[SevenNet-l3i5 (machine-learned potential)] CuI₂Cl in P2₁/m: V/N = 32.6 Å³ per atom
[LDA] CoFe in Pm3̄m: V/N = 10.6 Å³ per atom; vs experimental value: volume 11.66 Å³/atom (diffraction)
[PBEsol] TaV₃Mn₂Os₂ in I4mm: V/N = 13.1 Å³ per atom
[HSE06] Cu₂CdGeSSe₃ in Cm: V/N = 22.5 Å³ per atom
[r²SCAN] Cu₂InSn in Pmmn: V/N = 18.5 Å³ per atom
[PBEsol] NdRu₂Ge₂ in I4/mmm: V/N = 17.9 Å³ per atom
[r²SCAN+D3(BJ)] Na₂ZrCl₆ in R3̄: V/N = 25.6 Å³ per atom
[PBEsol] Ba₂AlSnAs in P2₁/m: V/N = 35.0 Å³ per atom
[r²SCAN] BaZrO₃ in R3̄: V/N = 16.4 Å³ per atom; vs experimental value: BaZrO3 (Pm-3m): volume 14.73 Å³/atom (diffraction)
[r²SCAN+D3(BJ)-ATM+SOC] Ti10SiGe in C2/m: V/N = 16.1 Å³ per atom
[r²SCAN+rVV10] Ti₂CrZn in P4/mmm: V/N = 14.5 Å³ per atom
[PBEsol] Be₂Zn₄TeSe₅ in Cm: V/N = 21.4 Å³ per atom